Simulation summary

## L21 GaFe2Mn (Fm-3m)
HSE06 hybrid DFT results
remark: not the ground state
net magnetic moment μ: 2.57 μB/atom

## GaAcLi2Se3S (Cm)
HSE06 hybrid DFT results
formation enthalpy: -1.52 eV/atom

## Zn2CdS2Se (C222), under biaxial strain of +1% in the (001) plane
HISS results
frequency of the lowest Γ-point optical mode (negative values denote imaginary frequencies): 38.36 1/cm

## CaBa (Cmmm), in the unit cell of BaSr
DFT (PBEsol) results
remark: without LO-TO splitting
highest-frequency Γ mode without LO–TO splitting: 99 1/cm

## AlGaB2P4 (Amm2)
WC results
remark: doubtful: it includes the strain energy of another functional's geometry
formation enthalpy: -0.22 eV/atom

## Au2Rb5CsBr4 (C2/m)
BEEF-vdW results
theoretical direct band gap: 3.256 eV

## Al2Pd4YLa (P-6m2)
PET-OMat-S (machine-learned potential) results
frequency of the lowest Γ-point optical mode (negative values denote imaginary frequencies): 62.08 1/cm

## Na2O (Fm-3m)
DFT (PBEsol) results
K0: 49 GPa
experiment: bulk modulus 55.6 GPa (synchrotron powder X-ray diffraction in a diamond anvil cell)

## Cd2YSbO6 (R3)
r2SCAN meta-GGA results
cell volume per atom: 13.2 Å³/atom

## Y2C3N6 (C2/m), under biaxial strain of +1.2% in the (001) plane
PET-OMat-S (machine-learned potential) results
strain energy per atom: 1.730 meV atom⁻¹
average in-plane normal stress (+ tensile, − compressive): 1.716 GPa

## Ta3Ir5 (Amm2)
r2SCAN meta-GGA results
DOS within ~0.2 eV of EF: 0.506 states/eV per atom

## Y6P3TeS2 (C2/m), +3.38% shear deformation between [100] and [010]
HSE06 hybrid DFT results
DOS within ~0.4 eV of EF: 0.290 states/eV per atom
strain energy per atom: 4.937 meV atom⁻¹
shearing stress (τ): 2.018 GPa

## Ca2C4N4SeS3 (P1)
HSE06 hybrid DFT results
D_calc: 2.337 g/cm^3
average nearest-neighbour interatomic distance: 1.506 Å
lattice parameter along the a axis: 6.014 Å
lattice parameter b: 6.003 Å
unit-cell parameter c: 7.843 Å
average distance between each S atom and its closest neighbour: 1.620 Å

## V2ZrB2 (I4/mmm)
DFT (PBEsol) results
ρ0λ within the basal plane: 9.271 10⁻¹⁶ Ω m²
bulk resistivity × MFP, c direction: 11.81 10⁻¹⁶ Ω m²
Poisson's ratio from the Hill-averaged bulk and shear moduli: 0.256

## Pb2Pt2Al4CaSr (Amm2)
N12 results
DOS within ~0.4 eV of EF: 0.354 states/eV per atom
excess enthalpy over a mechanical mixture of I4mm SrAl2PtPb and I4mm CaAl2PtPb: 5.881 meV atom⁻¹

## Ag2H6N2IBr (Pm)
r2SCAN meta-GGA results
highest phonon frequency at q = 0 for the cell used in the calculation: 3509 1/cm
excess enthalpy over a mechanical mixture of P21/m AgH3NBr and P21/m AgH3NI: 3.432 meV atom⁻¹

## Cd5S2Se3 (I-4m2)
PET-OMat-S (machine-learned potential) results
formation enthalpy: -0.63 eV/atom

## K6OSI2 (Fm-3m)
PBEsol+D3(BJ) results
theoretical Eg: 1.47 eV

## Au3AgCa8 (P422)
HSE06 hybrid DFT results
formation enthalpy: -0.45 eV/atom

## CdRbSbBr3Cl3 (P1)
DFT (PBEsol) results
K0: 12 GPa

## MoTeS4 (P2/m), under biaxial strain of +2% in the (100) plane
r2SCAN meta-GGA results
net magnetic moment μ: 0.33 μB/atom

## Pd2Ta3 (I4/mmm)
r2SCAN meta-GGA results
DOS within ~0.2 eV of EF: 0.647 states/eV per atom
ħω_p (directional average): 5.088 eV
ħω_p,ab: 5.728 eV
ωp ∥ c: 3.473 eV
direction-averaged ρλ: 9.926 10⁻¹⁶ Ω m²
ρ0λ within the basal plane: 7.876 10⁻¹⁶ Ω m²

## Ga2SrGe2 (P-3m1)
SG4 results
formation enthalpy: -0.35 eV/atom

## InSeH (P-1)
HSEsol results
DOS within ~0.2 eV of EF: 0.187 states/eV per atom

## Ra2Mg4Se5S (C2)
PET-MAD-S 1.6 (machine-learned potential) results
shear modulus (VRH average): 27.55 GPa
isotropic Young's modulus in the Voigt–Reuss–Hill (VRH) scheme: 69.34 GPa
highest phonon frequency at q = 0 for the cell used in the calculation: 304.6 1/cm
excess enthalpy over a mechanical mixture of Immm RaMg2S3 and Immm RaMg2Se3: 2.634 meV atom⁻¹
Poisson's ratio from the Hill-averaged bulk and shear moduli: 0.259
polycrystalline longitudinal sound velocity: 4.106 km s⁻¹

## SnCa2O4 (Pbam)
HISS results
theoretical Eg: 5.51 eV
experiment: band gap 5.05 eV

## Li2KPS4 (I-42m), in the unit cell of KLi2AsS4
DFT (PBEsol) results
remark: without LO-TO splitting
highest-frequency Γ mode without LO–TO splitting: 525 1/cm

## CuRhTiSi2 (I-4m2)
DFT (PBEsol) results
DOS within ~0.2 eV of EF: 0.432 states/eV per atom
shear modulus (VRH average): 41.11 GPa
isotropic Young's modulus in the Voigt–Reuss–Hill (VRH) scheme: 114.5 GPa
elastic stiffness c11: 191.2 GPa
elastic stiffness c12: 185.4 GPa
elastic stiffness c13: 135.1 GPa

## FePt2Ni (P4/mmm), -0.75% uniaxial strain along [001]
MACE-MPA-0 (machine-learned potential) results
remark: without LO-TO splitting
highest-frequency Γ mode without LO–TO splitting: 208 1/cm

## Ga7NAs6 (R3m)
r2SCAN meta-GGA results
cell volume per atom: 21.1 Å³/atom

## ZrLaB4 (P6/mmm)
DFT (PBEsol) results
DOS within ~0.2 eV of EF: 0.323 states/eV per atom
shear modulus (VRH average): 171.1 GPa
isotropic Young's modulus in the Voigt–Reuss–Hill (VRH) scheme: 390.9 GPa
elastic stiffness c11: 404.9 GPa
elastic stiffness c12: 51.57 GPa
elastic stiffness c13: 84.12 GPa

## Ga2InLuN4 (P3m1)
DFT-LDA results
hole conductivity effective mass (directional harmonic mean): 0.708 m₀